* SrScF5 (space group Immm): DFT (PBEsol) (remark: doubtful) mean electron effective mass 3.07 m_e
* tetragonal SrGeS₂ (space group #123): DFT-LDA formation energy -1.25 eV/atom
* TlErS2 (space group P63/mmc): DFT (PBEsol) formation energy -1.40 eV/atom
* monoclinic Cd₂Ag₄SiGeS₈ (space group #6), biaxially strained by +2% in the (001) plane: DFT (r2SCAN) mean electron effective mass 0.19 m_e
* C12H10N2Te2 (space group P1), at 4.5 GPa: HISS calculated smallest direct gap 2.388 eV
* T-phase FeBiO₃, ε_[110] = +2.4%, uniaxial: rev-vdW-DF2 volume 13.2 Å³/atom; vs observed: unstrained FeBiO3 (R3c): volume 12.48 Å³/atom (diffraction)
* PdAu2CuIn2 (space group P3m1): DFT (r2SCAN) density of states within about 0.2 eV of the Fermi level 0.242 states/eV per atom
* TiMnSb (space group P4/nmm): SevenNet-l3i5 (machine-learned potential) bulk modulus 128 GPa
* monoclinic Al₇GaP₂As₆ (space group #6), biaxially strained by +1% in the (100) plane: DFT (PBEsol) volume 22.5 Å³/atom
* rhombohedral Hf₂Cr₂C₃ (space group #160): DFT (r2SCAN) formation energy -0.39 eV/atom
* tetragonal AlAuHf₂ (space group #139): PET-MAD-S 1.6 (machine-learned potential) elastic constant C44 84.37 GPa, Poisson's ratio (Hill average) 0.317, longitudinal speed of sound in a polycrystal 3.967 km/s, transverse speed of sound in a polycrystal 2.054 km/s, elastic Debye temperature 259.9 K
* NaAgTlPO4 (space group I-4), on the lattice of KNaTlPO4: DFT (PBEsol) mean electron effective mass 0.64 m_e
* monoclinic HgCd₄O₅ (space group #12), biaxially strained by +3.6% in the (001) plane: AM05 (remark: doubtful: the average over energy may be far from the value at the Fermi level itself, and can even change the other way) density of states within about 0.2 eV of the Fermi level 0.202 states/eV per atom
* rhombohedral AgRuF₆ (space group #148), ε_[0001] = -2.4%, uniaxial: PBEsol0 calculated band gap 3.00 eV
* tetragonal Ni₅ZrHf₄ (space group #123): PET-OMat-S (machine-learned potential) volume 16.1 Å³/atom
* TiSSe, sheet, +4% uniaxial strain in its plane, at right angles to a shortest lattice vector: DFT (PBEsol) mean distance to the nearest neighbour 2.445 Å, height between the outermost atoms 2.926 Å, shortest distance from S to its first shell of neighbours 2.393 Å, longest distance from S to its first shell of neighbours 2.410 Å, transverse strain in the plane -0.855 %
* Al3AsS3 (space group Cm): DFT (PBEsol) (remark: doubtful) hole mass (harmonic mean over directions) 0.592 m_e
* triclinic SnZnGePAs (space group #1), biaxially strained by -2% in the (001) plane: HSE03+SOC (remark: doubtful: the gap is so narrow that the bands may be crossed or inverted) calculated band gap 0.10 eV
* URhGa5 (space group P4/mmm), +2.4% uniaxial strain along [100], other dimensions held: hybrid DFT (HSE06) density of states within about 0.2 eV of the Fermi level 0.416 states/eV per atom, energy relative to the unstrained cell 5.168 meV/atom, uniaxial stress, positive in tension 4.471 GPa
* SrCoCdGa2 (space group P4/mmm), on the lattice of SrCoZnGa2: DFT (PBEsol) density of states within about 0.2 eV of the Fermi level 0.690 states/eV per atom, largest spin moment on one atom 0.000 μB
* rhombohedral In₂CoFe₄ (space group #166), ε_[0001] = -1.5%, uniaxial: PET-OMat-S (machine-learned potential) volume 13.9 Å³/atom
* CrPd2Ag (space group P4/mmm): rVV10 density of states within about 0.2 eV of the Fermi level 0.796 states/eV per atom, mean Fermi velocity 3.317 10⁵ m/s, spin polarisation near the Fermi level 68.63 %, shear modulus (Hill average) 56.29 GPa, Young's modulus (Hill average) 147.8 GPa, elastic constant C11 184.8 GPa
* cubic Cu₄P₆N₁₂O (space group #217): HSE03 largest spin moment on one atom 0.546 μB
* orthorhombic Sr₃As₂ (space group #43): DFT (PBEsol) energy relative to the P-3m1 structure 83.58 meV/atom
* tetragonal MoTa₃O₈ (space group #139): SevenNet-l3i5 (machine-learned potential) (remark: doubtful: the cell's symmetry or starting geometry may have kept it from a lower structure) volume 10.7 Å³/atom
* MgTa2O6 (space group P42/mnm), +1.5% uniaxial strain along [110]: DFT (PBEsol) hole mass (harmonic mean over directions) 2.096 m_e, energy relative to the unstrained cell 2.766 meV/atom, uniaxial stress, positive in tension 5.132 GPa
* cubic BiBaK (space group #216): SOGGA (remark: doubtful) static dielectric constant 10.3
* monoclinic SnBi₄Se₄ (space group #12): GFN1-xTB (tight binding) volume 28.6 Å³/atom
* orthorhombic Ba₂SiS₄ (space group #40), same cell size and shape as Sr₂SiS₄: DFT-LDA mean electron effective mass 0.89 m_e
* triclinic C₂₇H₂₂N₂O (space group #2): DD-r2SCANH calculated band gap 3.51 eV
* tetragonal Al₂In₂PSb₃ (space group #99): hybrid DFT (HSE06) (remark: doubtful: it includes the strain energy of another functional's geometry) formation energy 0.04 eV/atom
* trigonal SnY₃Mg₂ (space group #164): DFT (PBEsol) volume 25.8 Å³/atom